{"compound": "ThZr(CN2)N2", "space_group": "P-3m1", "method": "HSE", "theoretical band gap [eV]": 2.99}
{"compound": "cubic LaOF", "space_group": "F-43m", "method": "GW (G0W0 from r2SCAN)", "theoretical band gap [eV]": 7.58}
{"compound": "rhombohedral Ba1 Br2", "space_group": "R3m", "method": "r²SCAN", "theoretical band gap [eV]": 4.14}
{"compound": "K2PdI4", "space_group": "P4/mmm", "method": "HSE06 with spin-orbit coupling", "theoretical band gap [eV]": 1.54}
{"compound": "PbHfO3", "space_group": "P4mm", "method": "HSE", "theoretical band gap [eV]": 3.21, "experiment": "PbHfO3 (perovskite, Pbam): band gap = 3.4 eV (optical measurement)"}
{"compound": "tetragonal N2 Na1 V1", "space_group": "I-42d", "method": "r²SCAN", "theoretical band gap [eV]": 1.75}
{"compound": "ZrSnO4", "space_group": "Pnc2", "method": "r²SCAN", "theoretical band gap [eV]": 3.81}
{"compound": "CuScO2", "space_group": "Pnnm", "system": "no spin", "method": "r²SCAN", "theoretical band gap [eV]": 1.26, "experiment": "CuScO2 (phase not stated): optical gap = 3.3 eV"}